DFT results

* NaIn₂Cl₃ (No. 71): DFT-LDA (remark: doubtful) hole mass (harmonic mean over directions) 0.580 m_e
* Sc₅Ag₄Tl (No. 123): DFT-LDA (remark: doubtful: the average over energy may be far from the value at the Fermi level itself, and can even change the other way) density of states within about 0.2 eV of the Fermi level 0.918 states/eV per atom
* IrPtNi3Al5 (P4mm), -1.2% biaxial strain in the (001) plane: DFT (r2SCAN) lattice constant a 2.877 Å, lattice constant c 15.17 Å, density 9.238 g/cm³, mean distance to the nearest neighbour 2.519 Å, shortest distance from Al to its first shell of neighbours 2.477 Å, longest distance from Al to its first shell of neighbours 3.447 Å
* Ga5Al3Te3Se5 (P3m1), +3.6% shear strain between [11-20] and [1-100]: rev-vdW-DF2 (remark: doubtful: the gap is so narrow that the bands may be inverted) hole mass (harmonic mean over directions) 0.262 m_e
* C₂INO (No. 2): r2SCAN+D3(BJ) energy of formation 0.04 eV per atom
* CrB-type vanadium monoboride (No. 63), -4.5% uniaxial deformation along [010]: DFT (PBEsol) volume 8.6 Å³ per atom [measured: unstrained VB (Cmcm): volume 9.16 Å³/atom (295 K, diffraction)]
* Ag₃CuRu₂ (No. 38), -0.75% (001) biaxial strain: DFT (r2SCAN) volume 15.4 Å³ per atom
* In5N3Sb2 (R3m): MACE-MPA-0 (machine-learned potential) energy of formation 0.14 eV per atom
* ZrMo₇ (No. 123): DFT (r2SCAN) volume 16.3 Å³ per atom
* PdAu₄ (No. 71): DFT (r2SCAN) density 17.50 g/cm³, mean distance to the nearest neighbour 2.839 Å, lattice constant a 2.932 Å, lattice constant b 4.016 Å, lattice constant c 14.41 Å, mean distance from the Au site to its 12 nearest neighbours 2.889 Å
* C₁₈H₁₀S₄ (No. 2), at a pressure of 4 GPa: HSE06+D3 calculated band gap 1.32 eV
* BaIn2O4 (P21/m), +1.6% biaxial strain in the (100) plane, other dimensions held: DFT (PBEsol) energy relative to the unstrained cell 5.281 meV/atom, mean in-plane stress, positive in tension 3.603 GPa